Simulation summary

nickel(II) telluride (R-3m), -2% uniaxial strain parallel to [1-100] by rVV10 (remark: without LO-TO splitting) → ω_max(Γ) 228 1/cm
TiGa (Pnma) by PBEsol → heat of formation -0.48 eV per atom
iron gallium selenide (FeGa2Se4) (I-42m) by LDA (remark: doubtful: it includes the strain energy of another functional's geometry) → heat of formation -0.36 eV per atom
Mg3HgS2SeTe (Cm) by r2SCAN+D4+SOC → E_mix (ref. Hg4S2SeTe and Mg4S2SeTe, both Cm) 34.75 meV per atom
ZrZnSn2 (P4/mmm) by HSE06 (remark: without LO-TO splitting) → ω_max(Γ) 184 1/cm
hcp aluminum (P6_3/mmc) by LDA → DOS within ~0.2 eV of EF 0.407 states/eV per atom, mean Fermi speed 15.13 10⁵ m/s, unscreened plasma energy averaged over polarisation directions 12.88 eV, in-plane Drude plasma frequency 12.65 eV, c-axis Drude plasma frequency 13.33 eV, orientationally averaged ρλ figure of merit 4.698 10⁻¹⁶ Ω m²; vs observed: Al (Fm-3m): plasma energy = 14.76 eV (Drude fit to measurements, epsilon infinity taken as 1), plasma energy = 14.76 eV (Drude parameter), plasma energy = 14.9 eV, product of resistivity and mean free path = 7.6 10⁻¹⁶ Ω m² (single crystal, by Fuchs' model, residual resistivity against thickness)
alpha-oxygen, pressure: 1.5 GPa by rev-vdW-DF2 → total magnetic moment per atom 1.00 μ_B/atom
MgZn3Se3Te (P3m1), (11-20)-plane biaxial strain: +0.5% by DD-r2SCANH → calculated electronic band gap 1.91 eV
CdZn2SSe2 (Cm) by TASK → effective mass of electrons 0.18 m_e
La-Y-Sn compound LaYSn2 (P4/mmm) by PBEsol → lowest zone-center optical phonon frequency (negative if imaginary) 64.68 1/cm
lanthanum nickel tin germanide (LaNiSn2Ge) (I4mm) by PBEsol → volume per atom 21.6 Å^3/atom
m-hafnium oxide, +2% uniaxial strain parallel to [001] by OFR2 → volume per atom 11.4 Å^3/atom; vs observed: unstrained HfO2 (P21/c): volume = 11.53 Å³/atom (diffraction)
Sr2ZnCd3Ge2Si2 (C2) by r2SCAN → DOS within ~0.4 eV of EF 0.231 states/eV per atom, max. Γ phonon freq. (computed cell) 336.4 1/cm
tungsten triselenide (Im-3) by MACE-MPA-0 (machine-learned potential) → volume per atom 23.0 Å^3/atom
scandium titanium platinum nitride (ScTi2PtN) (I4/mcm) by MS0 → heat of formation -1.40 eV per atom
Zr2TiSe3H3I3 (Cm) by LDA → effective mass of electrons 0.91 m_e
Sr3MgCo2O6 (C2) by HSE06 (remark: not the ground state) → calculated electronic band gap 2.63 eV
chalcopyrite CdGeP2 (I-42d), +0.5% biaxial strain in the (001) plane by PBEsol → calculated electronic band gap 0.77 eV; vs observed: unstrained CdGeP2 (I-42d): band gap = 1.8 eV
Pb3Sn2SeTe4 (I4mm), pressure: 6 GPa by PET-OMat-S (machine-learned potential) (remark: without LO-TO splitting) → ω_max(Γ) 136 1/cm
K2Mg3SiP4 (C222) by SCAN → calculated electronic band gap 1.59 eV
CsCd2 (Imma) by r2SCAN → ρ_calc 5.330 g/cc, cell length a 5.511 Å, cell parameter along the b axis 9.183 Å
anti-CdI2-type dititanium oxide (P-3m1), -1% uniaxial strain parallel to [1-100] by HSE06 → lowest zone-center optical phonon frequency (negative if imaginary) 181.1 1/cm
In3Al3Sb2As4 (P3m1), (11-20)-plane biaxial strain: -1% by r2SCAN → strain energy 2.126 meV per atom, ⟨σ∥⟩ (tension positive) -1.233 GPa
Ta-V-Pd compound Ta2VPd9 (P-3m1) by HSE06 → total magnetic moment per atom 0.26 μ_B/atom